At the PW91 level, hexagonal GeN2Zr (space group P-6m2, No. 187) shows a Fermi-surface average of vF of 2.577 10⁵ m/s.

According to GFN1-xTB (tight binding), orthorhombic AlGaInP3 (space group Imm2, No. 44) (+2% (001) biaxial strain) has an atomic volume of 23.5 Å3/atom.

According to DFT-PBE, trigonal Al2InP3 (space group P3m1, No. 156) (under an applied pressure of 6 GPa) has a min. optical phonon freq. at Γ (imag. as negative) of 56.21 cm⁻¹ and an average ε∞ of 8.696.

According to DFT-PBE, monoclinic Hf3S6Se2Zr (space group Pm, No. 6) (+4.5% (001) biaxial strain) has a calculated lowest direct band-gap energy E_dir of 0.798 eV.

According to DFT-PBE, Ti2NCl (space group P-6m2) has a density of 4.824 g cm⁻³, a mean nearest-neighbour (NN) spacing of 2.270 Å, a unit-cell parameter a of 2.994 Å, a c of 6.438 Å and an average Cl-site bond length (6 nearest neighbors) of 2.578 Å.

At the DFT-PBE level, WTiAl10 (space group P312) (-2% uniaxial strain along [0001]) (remark: doubtful) shows an electronic density of states near the Fermi level (within about 0.4 eV) of 0.469 states/eV per atom.

At the DFT (LDA) level, GeBiSbSe4 (space group I-4m2) shows an atomic volume of 26.4 Å3/atom.

According to r2SCANh, 1T-Se2Sn has a calculated lowest direct band-gap energy E_dir of 1.719 eV. In the lab, it shows a smallest direct gap of 1.62 eV (CdI2 type (C6), direct transition, optical absorption).

According to DFT (LDA), monoclinic Ge2HfSi6Ti2Zr (space group C2, No. 5) (remark: doubtful: it includes the strain energy of another functional's geometry) has a formation enthalpy of -0.59 eV/atom.

According to PET-MAD-S 1.6 (machine-learned potential), orthorhombic O10Ta3V (space group Amm2, No. 38) (+2.25% (100) biaxial strain) has a strain energy of 11.74 meV atom⁻¹ and a mean in-plane stress σ∥ (positive = tensile) of 4.960 GPa.

According to DFT (LDA), cubic CdGa4O8Zn (space group F-43m, No. 216) (remark: doubtful) has a directional harmonic mean hole mass ⟨1/mh*⟩⁻¹ of 1.843 m_e.

According to DFT-PBEsol, triclinic Al3CuO8Sc2 (space group P1, No. 1) (remark: doubtful: it includes the strain energy of another functional's geometry) has a formation enthalpy of -2.95 eV/atom.

At the DFT (LDA) level, wurtzite AlN (space group P63mc, No. 186) ([11-20] axis strained uniaxially by -1%) shows a strain energy of 1.036 meV atom⁻¹ and a uniaxial normal stress (compression negative) of -3.289 GPa.

According to DFT-r2SCAN, cubic Cs2GeI6Pb (space group Fm-3m, No. 225) has a calculated band gap of 1.15 eV.

According to GFN1-xTB (tight binding), monoclinic O8SiTi3 (space group P2/m, No. 10) has an atomic volume of 9.0 Å3/atom.

According to DFT-PBEsol, tetragonal BiLi2PPb (space group P4mm, No. 99) has a unit-cell parameter a of 3.742 Å, a c of 8.518 Å, a density of 6.420 g cm⁻³ and a mean nearest-neighbour (NN) spacing of 2.658 Å.

According to DFT-PBE, cubic GeRu (space group Pm-3m, No. 221) (same cell size and shape as RuSi) has a mean nearest-neighbour (NN) spacing of 2.542 Å and an average Ge-site bond length (8 nearest neighbors) of 2.542 Å.

According to HSE03, K2NiO2 (space group I4/mmm) has a maximum site-projected spin moment of 1.404 μB.

At the PET-OMat-S (machine-learned potential) level, rhombohedral Ag2BrI (space group R3m, No. 160) (remark: without LO-TO splitting) shows a highest optical phonon frequency at Γ of 122 cm⁻¹.

According to LDA (VWN), rhombohedral C5WZr4 (space group R-3m, No. 166) (+1% (0001) biaxial strain) has a calculated band gap of 0.00 eV.

According to DFT-PBEsol, Sn5C3Ge2 (space group R3m) (at 2.5 GPa) has a calculated band gap of 0.00 eV.

According to WC, trigonal AlGa2N6Sc3 (space group P3m1, No. 156) (+3% (0001) biaxial strain) has an effective mass of electrons of 0.25 m_e.

At the rev-vdW-DF2 level, trigonal Te (+1.6% (0001) biaxial strain) (remark: without LO-TO splitting) shows a highest optical phonon frequency at Γ of 127 cm⁻¹. Experiment gives unstrained Te (P3221) a highest zone-centre phonon of 142 cm⁻¹ (Raman).

According to SevenNet-l3i5 (machine-learned potential), hexagonal AsCl5Mg4 (space group P-62m, No. 189) has a min. optical phonon freq. at Γ (imag. as negative) of 66.00 cm⁻¹.

According to MACE-MPA-0 (machine-learned potential), tetragonal Ba2Bi4MnRu (space group I-4m2, No. 119) (+1% (001) biaxial strain) has an atomic volume of 32.0 Å3/atom.

At the MS2 level, zincblende GeSn (remark: doubtful) shows an electronic density of states near the Fermi level (within about 0.2 eV) of 0.017 states/eV per atom.

At the DFT-PBE level, tetragonal Hf2LaNaO6 (space group P4/mmm, No. 123) (remark: doubtful) shows a directional harmonic mean hole mass ⟨1/mh*⟩⁻¹ of 1.420 m_e.

According to HSE06@PBE, monoclinic AsGaInP (space group Cm, No. 8) ((001)-plane biaxial strain: -2.25%, cell clamped out of plane) has a calculated band gap of 1.03 eV.

According to DFT-PBE, orthorhombic AsGaIn3P3 (space group Imm2, No. 44) (ordered Imm2 structure with 42% unlike-atom pairs) has a density of 4.691 g cm⁻³, a mean nearest-neighbour (NN) spacing of 2.503 Å, a unit-cell parameter a of 8.339 Å, a b of 8.355 Å and a c of 11.83 Å.

At the MACE-MPA-0 (machine-learned potential) level, c-Si shows an atomic volume of 20.4 Å3/atom. In the lab, Si (Fd-3m) shows a volume of 20.02 Å³/atom (diffraction).

According to DFT-r2SCAN, trigonal S2V (space group P-3m1, No. 164) has an electronic density of states near the Fermi level (within about 0.2 eV) of 0.675 states/eV per atom and a Fermi-surface average of vF of 3.426 10⁵ m/s.

According to DFT-PBE, trigonal CNTaV (space group P31m, No. 157) has an electronic density of states near the Fermi level (within about 0.4 eV) of 0.608 states/eV per atom.